Simulation summary

crystal; symmetry; system; functional; remark; E_form [eV/atom]; expt.
RuCuZn₂; P4/mmm, tetragonal; -; vdW-DF3-opt2; doubtful: it includes the strain energy of another functional's geometry; -0.1; -
LaCu₄Sn₂; I4/mcm, tetragonal; -; PET-OMat-S (machine-learned potential); -; -0.3; -
MoCo₄Al₅; P4/mmm, tetragonal; -; MACE-MPA-0 (machine-learned potential); -; -0.5; -
TaNbW₆S₁₂Se₄; Imm2, orthorhombic; -; rVV10; -; -0.8; -
In4SnC2Te; P-6m2; -; DFT-r2SCAN; -; 0.6; -
MgZrCoIn; P4222; -; optB86b-vdW; doubtful: it includes the strain energy of another functional's geometry; 0.0; -
NaAuSe2; C2/m; -; DFT-r2SCAN; -; -0.6; -
Mo3Cr5; P4/mmm; -; MACE-MPA-0 (machine-learned potential); -; 0.1; -
Mo₂CAs; Pmm2, orthorhombic; -; DFT-r2SCAN; -; 0.0; -
MgAl₂Se₂Te₂; C2, monoclinic; -; DFT-PBEsol; -; -0.7; -
Fr₂CuBr₅; P4/mmm, tetragonal; -; MS2; doubtful: it includes the strain energy of another functional's geometry; -1.1; -
W₂Ru₇Pt; P3m1, trigonal; -; DFT-r2SCAN; -; 0.0; -
Sc4PdPtAl2; Pmm2; -; DFT-r2SCAN; -; -0.8; -
Ge₃Cl₂Br₄; P3̄m1, trigonal; -; DFT (LDA); -; -1.0; -
Ru₂NiSn; P4/mmm, tetragonal; -; DFT-PBEsol; -; 0.1; -
titanium(IV) carbide; Cmmm, orthorhombic; -; DFT (LDA); -; -0.1; TiC (Fm-3m): formation enthalpy -0.954 eV/atom (298.15 K, oxygen bomb calorimetry)
AuIn₂BiSe₂; I4̄m2, tetragonal; -; PET-MAD-S 1.6 (machine-learned potential); -; -0.2; -
Pt3SSe5; P31m; -; vdW-DF2; -; -0.4; -
Ag₂InGaO₄; P3̄1m, trigonal; -; DFT-PBEsol; -; -1.2; -
RuPdP; F4̄3m, cubic; -; DFT-PBEsol; -; -0.5; -
MnPd5; Cmmm; -; DFT (LDA); doubtful: it includes the strain energy of another functional's geometry; -0.1; -
Pt₂RuAl₄; R3m, rhombohedral; -; DFT-HSE06; doubtful: it includes the strain energy of another functional's geometry; -0.5; -
Ti₅Cu₃Pt₂; P3m1, trigonal; -; DFT-PBEsol; -; -0.1; -
VNbO₄; P2₁/m, monoclinic; -; AM05; doubtful: it includes the strain energy of another functional's geometry; -2.5; -
Hf₄Si₅Ge₃; Cm, monoclinic; -; PET-OMat-S (machine-learned potential); -; -0.5; -
TiW₂TaC₄; P2/m, monoclinic; -; RPA@r²SCAN; -; -0.4; -
IrS2; P42/mnm; -; SCAN; -; -0.3; IrS2 (Pnma): formation enthalpy -138 kJ/mol, or -0.4768 eV/atom
CaPdSi3; Cmmm; -; PET-OMat-S (machine-learned potential); -; -0.5; -
Na₂MnSnSe₄; I4̄, tetragonal; -; DFT-r2SCAN; -; -0.9; -
NbMo₂CrN₄; P3m1, trigonal; P3m1 order with 14% unlike pairs; DFT (LDA); doubtful: it includes the strain energy of another functional's geometry; -1.0; -
TiNi₂Ga; P4/mmm, tetragonal; -; BEEF-vdW; -; -0.4; TiNi2Ga (Fm-3m): formation enthalpy -0.4405 eV/atom (298 K, direct reaction calorimetry)
Pb₄CaTe₅; R3̄m, rhombohedral; -; DFT-r2SCAN; -; -0.8; -